Simulation summary

- Sr₃Rh₄Zn₂, (001) thin film, film thickness ~8 Å, plane indexed on the ordered lattice: HSE06 calculated bandgap energy 0.0 eV
- K4InBrCl4 (Cm): SCAN+rVV10 m_h* (harmonic average over directions) 1.014 m_e
- Si4CGe3 (P3m1), (11-20) surface, 9.2 Å film: PBEsol surface formation energy 0.5 J m⁻²
- Au₃Ag₂In (P-6m2), (11-20) face, 8.9 Å slab: HSE06 E_vac − E_F 4.4 eV
- ScPt₇ (Fm-3m), V_{Sc}⁰ center, 32-atom simulation cell: r2SCAN electronic density of states near the Fermi level (within about 0.4 eV) 0.969 states/eV per atom
- BiSbSe2Te (R3m): LDA volume 28 Å³ per atom
- AgZn₂AlTe₄ (I-42m), Hg_{Ag} center, 1 out of 4: r2SCAN unit-cell edge length a 6.277 angstrom, cell parameter along the c axis 12.22 angstrom, average bond length at the dopant site (4 nearest neighbors) 2.922 angstrom, atomic volume change ΔΩ/Ω_0 1.672 %
- Co₂PtNi₃ (Amm2), (010) face, 3.9 Å slab: EAM (force field) (remark: doubtful: the cell's symmetry or starting geometry may have kept it from a lower structure) surface formation energy 2.4 J m⁻²
- NbIr₃ (P6₃/mmc): r²SCAN+SOC volume 15 Å³ per atom [experiment: NbIr3 (Pm-3m): volume = 14.75 Å³/atom (diffraction)]
- BiAlTe₃ (P2₁/m): HSE06 unit-cell edge length a 8.348 angstrom, lattice constant b 4.174 angstrom, cell parameter along the c axis 10.93 angstrom, ρ_calc 5.397 g/cm3, average nearest-neighbor distance ⟨d_NN⟩ 2.759 angstrom, conventional-cell β 91.75 deg
- MnGaSn, (001) thin film, t ≈ 12 Å, outermost Sn atoms replaced with In: r2SCAN calculated bandgap energy 0.0 eV
- Ca2VN3 (Cmc21), Mo substituting for V, 1 in 6: PBEsol energy of substitution 1.8 eV
- WNbS₄ (P-6m2), Re_{Nb} center, 1 out of 4: r²SCAN+D3(BJ) electronic density of states near the Fermi level (within about 0.4 eV) 0.146 states/eV per atom
- SrAg2GaGe (I4mm), Pb substituting for Ag, 1 in 10: r²SCAN+SOC (remark: doubtful: it includes the strain energy of another functional's geometry) energy of substitution 0.1 eV
- CeCoSi (P4/nmm), Co_{Si}⁰ center, 24-atom simulation cell: PBEsol electronic density of states near the Fermi level (within about 0.4 eV) 2.601 states/eV per atom, spin polarisation in the vicinity of the Fermi level -1.74 %, total spin magnetic moment of the cell 0.870 μB, largest local magnetic moment (spin contribution) 0.332 μB
- SiTe₂, two-dimensional crystal: TPSS conduction band minimum below the vacuum level 3.6 eV
- cubic K₃Bi (Fm-3m), V_{Bi}⁰ center, 32-atom simulation cell: PBEsol calculated occupied-unoccupied gap 0.000 eV
- IrPTe (Pca2₁), S_{P} center, 1 out of 8: HSE06 (remark: doubtful: it includes the strain energy of another functional's geometry) energy of substitution 1.5 eV
- SnPt₄S₁₀ (P-1), In_{Pt} center (site 2 of 2), 1 out of 8: r²SCAN+rVV10 unit-cell edge length a 3.599 angstrom, lattice constant b 8.174 angstrom, cell parameter along the c axis 10.91 angstrom, average bond length at the dopant site (6 nearest neighbors) 2.580 angstrom, atomic volume change ΔΩ/Ω_0 -0.504 %
- Co₃Pd₂Ni₃ (R3m): PET-OMat-S (machine-learned potential) formation energy per atom 0.1 eV per atom
- TiMnTe₈ (P422): PBEsol volume 28 Å³ per atom
- FePtCu₂ (P4mm): PBEsol (remark: without LO-TO splitting) ω_max(Γ) 263 cm-1
- CuInHf₂O₆ (R3), In_{Hf}⁰ center (site 1 of 2), 40-atom supercell, referenced to the pure elements: PET-OMat-S+D3(BJ) (machine-learned potential) defect formation enthalpy ΔH_f 5.8 eV
- PdCo2NiGe2 (P3m1), (11-20) surface, 4.0 Å film: HISS (remark: doubtful) E_vac − E_F 4.7 eV